DFT results

According to LAK, MoPt2Si3 (#26) (remark: doubtful: it includes the strain energy of another functional's geometry) has an E_f of -0.6 eV atom⁻¹. At the r2SCAN+rVV10 level, PbCdTe2 (#8) (remark: doubtful: it includes the strain energy of another functional's geometry) shows an E_f of -0.3 eV atom⁻¹. According to PET-OMat-S (machine-learned potential), CaMgB8 (#31) has an E_f of -0.2 eV atom⁻¹. At the TPSS level, LiNbO3-type LiTaO3 (remark: doubtful: it includes the strain energy of another functional's geometry) shows an E_f of -2.7 eV atom⁻¹. In experiments on it, the formation enthalpy is -2.935 eV/atom (rhombohedral, powder, 298 K, oxide melt solution calorimetry with thermochemical cycle). According to r²SCAN, LiBiO2 (#99) (remark: doubtful: it includes the strain energy of another functional's geometry) has an E_f of -1.5 eV atom⁻¹. At the WC level, NaNSe2 (#44) (remark: doubtful: it includes the strain energy of another functional's geometry) shows an E_f of 0.2 eV atom⁻¹. According to r2SCAN+rVV10, yellow TlI has an E_f of -0.9 eV atom⁻¹. When TlI (Cmcm) is measured, the formation enthalpy is -123.8 kJ/mol (298 K). According to GGA-PBE, ZrReS3Te (#156) (remark: doubtful: it includes the strain energy of another functional's geometry) has an E_f of -0.6 eV atom⁻¹. According to PET-MAD-S 1.6 (machine-learned potential), Mg4S3Te (#8) has an E_f of -1.5 eV atom⁻¹. According to MACE-MPA-0 (machine-learned potential), Mn3Co6Ga2Ge (#164) has an E_f of -0.3 eV atom⁻¹. At the MACE-MPA-0+D3(BJ) (machine-learned potential) level, SnSiO4 (#109) shows an E_f of -2.3 eV atom⁻¹. At the LDA level, AgSnN (P63mc) shows an E_f of 0.2 eV atom⁻¹. At the GGA-PBEsol level, Ru2RhCo (#25) shows an E_f of 0.1 eV atom⁻¹. According to MACE-MPA-0 (machine-learned potential), TaAs (#225) has an E_f of 0.0 eV atom⁻¹. At the AM05 level, Hf4S5Te3 (Cm) (remark: doubtful: it includes the strain energy of another functional's geometry) shows an E_f of -1.2 eV atom⁻¹. According to LDA, Mn2PbP2 (#194) (remark: doubtful: it includes the strain energy of another functional's geometry) has an E_f of 0.1 eV atom⁻¹. According to GGA-PBEsol, AlVC2 (P3m1) has an E_f of 0.2 eV atom⁻¹. According to PBE+D3(BJ), α-cristobalite GeO2 has an E_f of -1.6 eV atom⁻¹. In the lab, GeO2 (phase not stated) shows a formation enthalpy of -580 kJ/mol, or -2.004 eV/atom (298 K). At the GGA-PBEsol level, Mg2Zn3O5 (#8) shows an E_f of -2.0 eV atom⁻¹. According to GGA-PBEsol, MgHgSe2 (#156) has an E_f of -0.7 eV atom⁻¹. According to GGA-PBE, Li2CoNiO4 (#119) (remark: doubtful: it includes the strain energy of another functional's geometry) has an E_f of -1.3 eV atom⁻¹. According to GGA-PBE, Hf2CoAl3 (P63/mmc) has an E_f of -0.5 eV atom⁻¹. At the PBE+D3 level, In2GaAlSb4 (I-4) (remark: doubtful: it includes the strain energy of another functional's geometry) shows an E_f of -0.1 eV atom⁻¹. According to PBE+U, MgV2F10 (#12) has an E_f of -3.2 eV atom⁻¹. At the optB88-vdW level, Ge2Hf3C3Sn2 (#160) (remark: doubtful: it includes the strain energy of another functional's geometry) shows an E_f of 0.1 eV atom⁻¹. According to GGA-PBE, PdSn4 (#68) has an E_f of -0.2 eV atom⁻¹. When it is measured, the formation enthalpy is -135 kJ/mol. At the PET-OMat-S (machine-learned potential) level, TaNbCo6 (P-6m2) shows an E_f of -0.2 eV atom⁻¹. At the PET-MAD-S 1.6+D3(BJ) (machine-learned potential) level, a nanosheet of Mg3Pb2SiCl18 shows an E_f of -1.4 eV atom⁻¹. According to LDA, In2YAlN4 (#156) (remark: doubtful: it includes the strain energy of another functional's geometry) has an E_f of -0.9 eV atom⁻¹. According to WC, YScO3 (P3m1) has an E_f of -3.6 eV atom⁻¹. At the PBEsol+D3(BJ) level, AuInSeTe (#156) shows an E_f of -0.1 eV atom⁻¹. According to GGA-PBE, Au5HgSbO6 (P-31c) (remark: doubtful) has an E_f of -0.3 eV atom⁻¹.